DFT results

compound, space group, system, theory, remark, result, expt.
Pt₅S₅Se₃Te₂, "P3m1, no. 156", "neutral S-on-Pt antisite (site 3 of 5), simulation box of 45 atoms", r²SCAN+D3(BJ), -, average nearest-neighbor outward relaxation at the defect site 0.087 Å; largest host-atom relaxation distance 0.209 Å, -
Hf₃S₂Se₃Te, "Cm, no. 8", "2D sheet, 2-layer slab", rVV10, -, cleaving energy 0.37 J m⁻², -
Co₇Ge₆Ti₄, "Im3̄m, no. 229", "vanadium on the Ge site, 1/12 substitution", PBEsol, -, ΔE_sub 1.27 eV, -
B₂Ta, "I4₁/amd, no. 141", "(100) slab, film thickness 4.8 Å", r2SCAN, -, average nearest-neighbor distance 1.976 Å; slab thickness d between the centres of the outermost atoms 3.154 Å; separation of the closest pair of atoms 1.770 Å, -
bcc V, -, -, BLYP, -, electronic density of states near the Fermi level (within about 0.4 eV) 1.779 states/eV per atom, -
Al₃GaInN₅, "Cm, no. 8", "neutral N monovacancy (next to 2 Al and 2 Ga), simulation box of 30 atoms", r2SCAN, "doubtful: the run may have ended in a false, metastable or unconverged electronic or spin state", cell spin magnetic moment 0.333 μ_B; maximum atom-resolved spin moment 0.027 μ_B, -
AgCs₂I₆La, -, "(101̄0) surface slab, ≈7 Å thick, I → Br substitution at the outermost I sites", PBEsol+D3(BJ), -, calculated band gap Eg 2.74 eV, -
BaLaTe₂, "R3̄m, no. 166", "(101̄0) slab, film thickness 8.0 Å", r2SCAN, -, surface energy 0.79 J m⁻², -
Cd5SSeTe3, Cm, "(010) surface, 4.4 Å film", HSE06, -, E_vac − E_VBM 6.10 eV, -
Cs₃NbO₈, "I4̄2m, no. 121", "neutral Cs monovacancy (8-fold site), simulation box of 24 atoms", r2SCAN, -, calculated largest gap near EF 3.057 eV; calculated E_gap (HOMO-LUMO) 0.000 eV, -
Nb4ZnAlC2, P-6m2, "N substituting for C, 1 in 8", PBEsol, -, electronic density of states near the Fermi level (within about 0.4 eV) 0.440 states/eV per atom, -
CsKNaP, P-3m1, "(10-10) surface, 9.0 Å film", HLE16, -, electron affinity χ 1.39 eV, -
BaSrO2, P-6m2, "(11-20) surface, 7.3 Å film", HSE06, -, electron affinity χ 1.03 eV, -
Cu₆LuO₈, "I4/mmm, no. 139", "Se on the O site, 1/16 substitution", r2SCAN, -, lattice parameter a 6.601 Å; lattice parameter c 9.361 Å; mean dopant-site bond length (CN = 3) 2.199 Å; change in average atomic volume 5.679 %, -
C₇Mo₂W₅, "P6̄m2, no. 187", "Zr on the W site (site 1 of 3), 20% Zr doping", PBEsol, -, electronic density of states near the Fermi level (within about 0.4 eV) 0.313 states/eV per atom, -
AlHfIr₂Sr, "I4̄m2, no. 119", "(100) slab, film thickness 12.7 Å", PBEsol, -, electron work function 3.66 eV, -
C₃Mo₄, "R3m, no. 160", "(112̄0) slab, film thickness 7.5 Å", N12, -, electronic density of states near the Fermi level (within about 0.2 eV) 0.595 states/eV per atom, -
Pd₁₃Te₃, "Fd3̄m, no. 227", "Br on the Te site (site 2 of 2), 1/6 substitution", HSE06, -, ΔE_sub 2.17 eV, -
Ta2MoAl8Ni, P3m1, -, LAK, -, electronic density of states near the Fermi level (within about 0.4 eV) 0.285 states/eV per atom, -
MgO₄Zn₃, "Cmcm, no. 63", "(010) slab, film thickness 7.8 Å", HSE12s, -, calculated band gap Eg 0.73 eV, "Mg0.25Zn0.75O (alloy, wurtzite, P63mc): band gap = 3.8 eV (film, 300 K, optical absorption)"
Ag₂BrCl, "Fmm2, no. 42", "(100) slab, film thickness 5.6 Å", HSE06, -, calculated smallest direct gap 3.235 eV, -
Mg₂O₅W, "Cmcm, no. 63", "S on the O site (3-fold site), 1/30 substitution", DD-r²SCANH, -, calculated largest gap near EF 4.143 eV; calculated E_gap (HOMO-LUMO) 4.143 eV, -
Hf₂S₁₀Ti₂Zr, "C2/m, no. 12", "2D sheet, 2-layer slab", LDA, -, E_vac − E_VBM 6.33 eV, -
Fe₁₃Si₃, "Pm3̄m, no. 221", -, LDA, -, electronic density of states near the Fermi level (within about 0.4 eV) 1.068 states/eV per atom; electron spin polarization in an energy window around EF 24.34 %; maximum atom-resolved spin moment 2.305 μ_B, -
monoclinic 1T'-Te₂W, -, "2D sheet, 1-layer", r²SCAN+rVV10, -, cleaving energy 0.34 J m⁻², -
Co₃Rh, "Pm3̄m, no. 221", "(311) slab, film thickness 6.5 Å", HSE06, -, electron work function 4.39 eV, -
La₃Ni₂O₆, "I4/mmm, no. 139", "S on the O site (4-fold site), 1/18 substitution", r²SCAN+rVV10, -, electronic density of states near the Fermi level (within about 0.4 eV) 0.152 states/eV per atom; electron spin polarization in an energy window around EF -41.46 %; cell spin magnetic moment 6.369 μ_B; maximum atom-resolved spin moment 1.253 μ_B, -
Ir₃MgNb₂, "P4/mmm, no. 123", "(110) slab, film thickness 8.3 Å", LDA, -, electron work function 4.32 eV, -
Br₂IZr, "Cmcm, no. 63", -, vdW-DF2, -, volume 36.4 Å3/atom, -
AgCu₄Ti₃, "Pmm2, no. 25", "neutral Cu monovacancy (next to 4 Ag, 6 Cu and 2 Ti), simulation box of 32 atoms", r2SCAN, -, average nearest-neighbor outward relaxation at the defect site -0.010 Å; largest host-atom relaxation distance 0.129 Å, -
As₂In₃P, "Cmc2₁, no. 36", -, PBEsol, -, bulk elastic modulus 58 GPa, -
Ag₂CdCu₃, "Cmmm, no. 65", -, rMS-RPBEl, -, electronic density of states near the Fermi level (within about 0.4 eV) 0.288 states/eV per atom, -